DFT results

crystal & symmetry & case & measured & functional & remark & result \\
\hline
L10 NiPt & P4/mmm, tetragonal & - & - & LDA & doubtful & volume 12.5 Å3/atom \\
CdHg3S7Zn3 & R3m, rhombohedral & - & - & PBEsol & - & calculated min. direct gap 0.262 eV \\
Nb5VCoAg & Pmm2 & - & - & OFR2 & - & N(E) within ~0.2 eV of E_F 1.081 states/eV per atom \\
Ni5Ru4 & I4/mmm, tetragonal & lattice fixed to that of Fe4Ni5 & - & r²SCAN+rVV10 & - & N(E) within ~0.2 eV of E_F 1.331 states/eV per atom \\
HfNZr2 & Cmmm, orthorhombic & - & - & LDA & doubtful: it includes the strain energy of another functional's geometry & E_form -1.12 eV atom⁻¹ \\
Bi4LiNb3O14 & C2/c, monoclinic & - & band gap 3.0 eV & OFR2 & - & calculated min. direct gap 2.969 eV \\
C4H12Br6O4Ta2 & P-1 & - & - & TASK & doubtful & directional harmonic mean hole mass ⟨1/m_h*⟩⁻¹ 6.201 m_e \\
Cs2PtBr6 (cesium hexabromoplatinate(IV)) & Fm-3m, cubic & lattice fixed to that of Cs2NpBr6 & unstrained Cs2PtBr6 (Fm-3m): optical gap 1.88 eV (powder) & HSE06 & - & calculated min. direct gap 2.595 eV \\
Co3ScZr2 & Immm, orthorhombic & - & - & MACE-MPA-0 (machine-learned potential) & - & lowest ω_opt(Γ) (< 0 if imaginary) 79.05 cm^-1 \\
HfVSi4C6 & Cm & - & - & MACE-MPA-0 (machine-learned potential) & - & bulk modulus B 176 GPa \\
O8Sn3Ti & Immm, orthorhombic & -2% isotropic strain within the (001) plane & - & PBEsol & - & directional harmonic mean hole mass ⟨1/m_h*⟩⁻¹ 1.492 m_e; strain energy per atom 17.16 meV/atom; average in-plane stress (tensile positive) -11.77 GPa \\
C4H4As8 & P21/c, monoclinic & under 4 GPa pressure & - & r2SCAN & - & volume 15.4 Å3/atom \\
TlNO2 (thallous nitrite) & P3121, trigonal & +1.2% isotropic strain within the (0001) plane & - & optB88-vdW & doubtful & directional harmonic mean hole mass ⟨1/m_h*⟩⁻¹ 4.870 m_e \\
hcp aluminium & - & uniaxial strain ε = -0.8% along [0001] & - & LDA & doubtful: the k-mesh, or the interpolation on it, may be too coarse & strain energy per atom 0.666 meV/atom; uniaxial stress σ (positive in tension) -1.519 GPa \\
GdGeNi & P63/mmc, hexagonal & - & - & PET-OMat-S (machine-learned potential) & doubtful: it relaxed to a cell whose proportions differ from the given one's by over 8% & lowest ω_opt(Γ) (< 0 if imaginary) 38.08 cm^-1 \\
La6MoO12 & R-3 & - & - & HSE06 & - & crystal density 6.175 g cm⁻³; average nearest-neighbour interatomic distance 2.180 angstrom; unit cell dimension a 10.26 angstrom; c-axis lattice parameter 9.917 angstrom; ⟨d_NN⟩ (La site, 6-fold coordination) 2.450 angstrom \\
NbNi5Pd3 & Imm2, orthorhombic & lattice fixed to that of NbPd3Au5 & - & PBEsol & doubtful: the average over energy may be far from the value at the Fermi level itself, and can even change the other way & N(E) within ~0.2 eV of E_F 1.342 states/eV per atom \\
As3LaMg2Zn & P63/mmc, hexagonal & lattice fixed to that of Mg2LaZnP3 & - & r2SCAN & - & calculated band gap 0.54 eV \\
Lu2S3 (lutetium sesquisulfide) & Pnma, orthorhombic & lattice fixed to that of Sb2S3 & unstrained Lu2S3 (R-3c): band gap 3.2 eV & CAM-B3LYP & - & calculated band gap 5.35 eV \\
SrAg6As2 & P4/mmm & - & - & PET-MAD-S 1.6 (machine-learned potential) & - & volume 20.0 Å3/atom \\
CdLu6SiZn4 & Cmmm, orthorhombic & lattice fixed to that of Sc6Zn4CdSi & - & r²SCAN+SOC & - & calculated band gap 0.00 eV \\
NbMoInC & P-3m1 & - & - & rev-vdW-DF2 & - & N(E) within ~0.2 eV of E_F 0.543 states/eV per atom \\
CaGeSe2 & Fd-3m, cubic & - & - & WC & - & effective mass of electrons 0.25 m_e \\
Li2NaO6Rh3 & R-3, rhombohedral & - & - & HSE06 & - & effective mass of electrons 0.78 m_e \\